Computed values

rev-vdW-DF2 predicts that W2V2S5Te3 (Cm) (+2.4% (100) biaxial strain, out-of-plane dimension fixed) has a density of states N(E) averaged over approximately EF ± 0.4 eV of 0.429 states/eV per atom. SevenNet-l3i5 (machine-learned potential) predicts that BaPbHf2O6 (P4/mmm) has a wavenumber of the lowest-lying optical phonon at the Brillouin zone centre (negative if imaginary) of -79.83 cm⁻¹. DFT-PBE gives Ge2SnTiO6 (P4/mmm) a wavenumber of the lowest-lying optical phonon at the Brillouin zone centre (negative if imaginary) of -256.9 cm⁻¹. HSEsol predicts that CdS (P63mc) (at 12 GPa) has a calculated direct band gap of 2.436 eV. In the lab, CdS (sphalerite, F-43m) at ambient pressure shows a band gap of 2.42 eV (298 K). DFT-PBE predicts that Cu3TaAs2I2 (Cc) (remark: doubtful: it includes the strain energy of another functional's geometry) has a ΔE relative to the Cmm2 configuration of 3.000 meV per atom. SevenNet-0 (machine-learned potential) predicts that GeSSe (Cc) (remark: doubtful: it relaxed to a cell whose proportions differ from the given one's by over 8%) has a ΔE relative to the I212121 configuration of -2.805 meV per atom. DFT-PBE gives LaGdCuO4 (I4mm) (-0.75% biaxial strain in the (001) plane) a strain perpendicular to the (001) plane of 0.429 %. DFT-PBE predicts that Bi2RuAlO6 (Pmm2) has a density of states N(E) averaged over approximately EF ± 0.2 eV of 0.266 states/eV per atom, a degree of spin polarisation around EF of -64.08 % and a maximum site-projected spin moment of 0.805 μB. DFT (r2SCAN) predicts that half-Heusler TaFeSb (F-43m) has an elastic stiffness coefficient c44 of 82.64 GPa, a VRH Poisson's ratio of 0.280, a longitudinal wave velocity of the polycrystalline aggregate of 5.281 km/s, a polycrystalline shear wave velocity of 2.921 km/s and a Debye temperature derived from elastic moduli of 374.9 K. DFT-PBEsol predicts that Ba2CaHf3O9 (Cmmm) (remark: doubtful) has a formation energy from the elements of -3.37 eV atom⁻¹. rVV10 predicts that W2MoGeSi5 (Cm) (+3% (100) biaxial strain) has a density of states N(E) averaged over approximately EF ± 0.2 eV of 0.135 states/eV per atom. GFN1-xTB (tight binding) predicts that w-boron nitride (-0.75% (0001) biaxial strain) (remark: without LO-TO splitting) has a highest-frequency Γ mode without LO–TO splitting of 1047 cm⁻¹. In the lab, unstrained BN (hexagonal, AA' stacking, P63/mmc) shows a highest zone-centre phonon of 1366 cm⁻¹ (Raman spectroscopy).